tetragonal ZrSiS₄ (I4₁/amd) (1 GPa) was studied in PBEsol0, where its calculated band gap equals 3.18 eV. Within LDA (VWN), Os4Pt5 (I4/mmm) is found to have a density of states within about 0.2 eV of the Fermi level of 0.965 states/eV per atom. tetragonal Ga₅NiLu (P4/mmm) (biaxial ε∥ = +1.5%, (001) plane) was studied in HSE12s, where its calculated band gap equals 0.00 eV. Within r2SCAN meta-GGA, rhombohedral Mg₂BO₃F (R3̄c) is found to have a volume of 15.8 Å³ per atom. As measured, Mg2BO3F (Pnma) has a volume of 9.69 Å³/atom (diffraction). tetragonal NiPdSi₂ (P4mm) was studied in revTPSS (remark: doubtful: it includes the strain energy of another functional's geometry), where its energy of formation equals -0.53 eV per atom. Within DFT (PBEsol), rhombohedral Ag₃RhSr₄ (R3̄m) (remark: without LO-TO splitting) is found to have a top optical phonon of 134 cm⁻¹. tetragonal CoRh₈ (I4/mmm) (8 GPa) was studied in DFT (PBEsol) (remark: doubtful: the cells may be in different spin or electronic states, so their differences needn't come from the stated change), where its change in volume equals -2.196 %. orthorhombic Bi₂PdBa (Cmcm) was studied in DFT (PBEsol), where its volume equals 30.0 Å³ per atom. monoclinic C₃₂H₂₂O₂ (P2₁/c) (2 GPa) was studied in HSE06+D3, where its volume equals 8.5 Å³ per atom. In the lab, C32H22O2 (P21/c) at ambient pressure shows a volume of 9.72 Å³/atom (93 K, diffraction). Within HSE06 hybrid DFT, rhombohedral GaNi₃Ca₂ (R3̄m) is found to have a density of states within about 0.2 eV of the Fermi level of 0.388 states/eV per atom. Within DFT (PBEsol), orthorhombic-I ZrO₂ (Pbca) (applied [010]–[001] shear of +4.5%) is found to have a mean electron mass of 1.34 electron masses. tetragonal Al₄Co₃ (I4/mmm) was studied in SevenNet-l3i5 (machine-learned potential), where its elastic constant C44 equals 95.80 GPa, its Poisson's ratio (Hill average) equals 0.383, its longitudinal speed of sound in a polycrystal equals 6.503 km/s, its transverse speed of sound in a polycrystal equals 2.834 km/s and its elastic Debye temperature equals 411.0 K. tetragonal Au₂NpSi₂ (I4/mmm) was studied in OFR2, where its density of states within about 0.2 eV of the Fermi level equals 0.482 states/eV per atom, its spin polarisation near the Fermi level equals 46.18 % and its largest spin moment on one atom equals 3.760 μB. rhombohedral AlFe₄VSi₂ (R3̄m) (ordering with R3̄m symmetry, 50% of pairs unlike) was studied in MACE-MPA-0 (machine-learned potential), where its shear modulus (Hill average) equals 128.1 GPa, its Young's modulus (Hill average) equals 330.2 GPa, its elastic constant C11 equals 437.6 GPa, its elastic constant C12 equals 182.4 GPa, its elastic constant C13 equals 162.5 GPa and its elastic constant C33 equals 457.2 GPa. Within SCAN, monoclinic BiAgCa₂Te₄ (P2/m) is found to have a calculated band gap of 0.58 eV. cubic perovskite NbNaO₃ (4 GPa) was studied in v2-sregTM (remark: doubtful), where its hole mass (harmonic mean over directions) equals 1.573 m_e. Within MGGAC, CsScMnI6 (P312) (+3% biaxial strain in the (0001) plane, other dimensions held) is found to have a largest spin moment on one atom of 4.542 μB. orthorhombic Si₂CN₄ (Aea2) was studied in r2SCAN+rVV10 (remark: doubtful: the result may have an error that comes from the set-up or the analysis), where its mean electron mass equals 1.07 electron masses. Within revTPSS, PbCa2CuSi2O8 (P-3m1) is found to have a calculated band gap of 0.00 eV. trigonal Zn₂BaAs₂ (P3̄m1) (biaxial ε∥ = -1%, (0001) plane) was studied in DFT (PBEsol), where its median energy of the optical transitions equals 2.903 eV, its energy relative to the unstrained cell equals 2.026 meV/atom and its mean in-plane stress, positive in tension equals -1.270 GPa. Within DFT (PBEsol), trigonal Zn₂Au₇ (P3̄1m) is found to have a calculated band gap of 0.00 eV. Within DFT (PBEsol), Rh3ReAs4 (Pm) is found to have a density of states within about 0.2 eV of the Fermi level of 0.546 states/eV per atom, a shear modulus (Hill average) of 64.31 GPa, a Young's modulus (Hill average) of 173.1 GPa, a Poisson's ratio (Hill average) of 0.346, a longitudinal speed of sound in a polycrystal of 5.042 km/s and a transverse speed of sound in a polycrystal of 2.448 km/s. trigonal Mn₂PbCl₆ (P3̄1m) (+2% uniaxial deformation along [0001]) was studied in DFT (PBEsol), where its volume equals 24.9 Å³ per atom. Within DFT-LDA, CsCl-type PbS is found to have a volume of 22.3 Å³ per atom. As measured, PbS (Fm-3m) has a volume of 26.15 Å³/atom (diffraction). monoclinic C₇H₃F₂N (P2₁/m) was studied in SevenNet-l3i5+D3(BJ) (machine-learned potential), where its volume equals 11.4 Å³ per atom. Experiment gives it a volume of 11.80 Å³/atom (172 K, diffraction). α-Na₂CO₃ (-1.5% biaxial strain in (0001), no Poisson relaxation) was studied in BEEF-vdW, where its energy relative to the unstrained cell equals 3.446 meV/atom and its mean in-plane stress, positive in tension equals -2.535 GPa. Within DFT (PBEsol), monoclinic FeSe₂I (C2/m) is found to have a density of 6.306 g/cm³, a mean distance to the nearest neighbour of 2.484 Å, a lattice constant a of 6.270 Å, a lattice constant b of 3.651 Å, a lattice constant c of 8.195 Å and a β of the conventional cell of 106.9 °. Within HSE06 hybrid DFT, tetragonal Mn₂CeBaO₆ (P4/mmm) is found to have a net moment of 0.80 μB per atom. Within DFT-LDA, ReCoIn (I4mm) is found to have a transverse speed of sound in a polycrystal of 2.268 km/s and an elastic Debye temperature of 312.7 K. Within HSE06 hybrid DFT, ZrNb3C2P2 (P3m1) is found to have an energy of formation of -1.05 eV per atom. Within DFT-LDA, tetragonal Ni₂Pd₄Ti₂B (I4/mmm) is found to have a net moment of 0.23 μB per atom. Within SCAN+rVV10, BiAgCs₂Cl₆ double perovskite (biaxial ε∥ = -1.5%, (001) plane) is found to have a hole mass (harmonic mean over directions) of 0.418 m_e.